Within PET-OMat-S (machine-learned potential), B2 ZrRu is found to have a compression modulus of 180 GPa.
TiAlC2 (P4/mmm) was studied in PET-OMat-S (machine-learned potential), where its mean atomic volume equals 10.0 Å³/atom.
gallium phosphate (I-4, tetragonal) was studied in LDA, where its average electron effective mass equals 0.55 mₑ.
YNdO3 (P3m1) was studied in PBE, where its mean atomic volume equals 14.6 Å³/atom.
hafnium germanate (I4_1/a, tetragonal) (uniaxial strain ∥ [100]: -1.5%, transverse dimensions constant) was studied in RPBE (remark: doubtful), where its directionally averaged hole effective mass (harmonic mean) equals 1.384 mₑ.
Within PBEsol, BiLiCe (F-43m, cubic) is found to have a theoretical electronic band gap of 0.00 eV.
Within non-SCC DFTB (tight binding), w-boron nitride (+3% equibiaxial strain in (0001)) is found to have an energy relative to the unstrained structure of 23.93 meV atom⁻¹ and an avg. in-plane stress (+ = tension) of 18.49 GPa.
NiRu3 (Cmc2_1, orthorhombic) was studied in PBE, where its density of states within about 0.2 eV of the Fermi energy equals 1.090 states/eV per atom.
Within r2SCAN+D3(BJ), WMoS3Se (Cm) (+1.5% biaxial strain in the (100) plane, other dimensions held) is found to have a directionally averaged hole effective mass (harmonic mean) of 0.715 mₑ, an energy relative to the unstrained structure of 6.969 meV atom⁻¹ and an avg. in-plane stress (+ = tension) of 4.059 GPa.
Within PBEsol, C15 V2Zr is found to have a compression modulus of 151 GPa. Experimentally, it has a bulk modulus of 135.1 GPa (resonant ultrasound spectroscopy).
MoCaSe2Cl (I-4m2, tetragonal) was studied in PET-OMat-S (machine-learned potential), where its mean atomic volume equals 27.4 Å³/atom.
magnesium telluride (Fm-3m, cubic) was studied in PW91 (remark: doubtful: the gap is so narrow that the bands may be inverted), where its average electron effective mass equals 0.20 mₑ.
Within MACE-MPA-0 (machine-learned potential), NiCo2Si6 (P-3m1, trigonal) (+1.2% equibiaxial strain in (11-20)) is found to have a mean atomic volume of 13.3 Å³/atom.
In2PAs (F-43m) (-0.8% biaxial strain in the (001) plane) was studied in PBEsol (remark: doubtful: the gap is so narrow that the bands may be crossed or inverted), where its theoretical minimum vertical band gap equals 0.074 eV.
Within PBE, SnAl2Fe6Si3 (P3m1, trigonal) is found to have a density of states within about 0.4 eV of the Fermi energy of 0.654 states/eV per atom, a spin polarization near the Fermi level of -55.76 % and a maximum spin magnetic moment on a single atom of 1.499 μB.
AlBiO3 (R3m, rhombohedral) (+1.5% biaxial (0001) strain at constant perpendicular cell length) was studied in LDA, where its directionally averaged hole effective mass (harmonic mean) equals 1.394 mₑ, its energy relative to the unstrained structure equals 6.543 meV atom⁻¹ and its avg. in-plane stress (+ = tension) equals 6.259 GPa.
Al2InBAs4 (P3m1, trigonal) was studied in LDA, where its E_f equals -0.08 eV per atom.
AlY2N3 (P-3m1, trigonal) was studied in PBE, where its density ρ equals 5.405 g/cc, its mean NN distance equals 2.302 Å, its unit-cell edge length a equals 3.314 Å, its c equals 7.975 Å and its mean distance between the yttrium site and the 6 closest atoms equals 2.392 Å.
Ru2CaSrO6 (I-42m, tetragonal) was studied in r2SCAN, where its total magnetic moment per atom equals 0.40 μB/atom.
In2AuBi (F-43m) (on the lattice of Li2AuBi) was studied in PBE (remark: doubtful), where its mean Fermi speed equals 7.801 10⁵ m/s.
In3Y2BN6 (Cm, monoclinic) was studied in PBE, where its E_f equals -0.39 eV per atom.
Ga3InSe4 (P3m1, trigonal) was studied in HSE06@PBE, where its theoretical electronic band gap equals 1.23 eV.
Within PBE, bismuth scandate (R-3c, rhombohedral) (remark: without LO-TO splitting) is found to have a highest Γ-point phonon frequency of 646 1/cm.
Bi2Ga2Te3 (R-3m, rhombohedral) was studied in LDA, where its density of states within about 0.2 eV of the Fermi energy equals 0.401 states/eV per atom.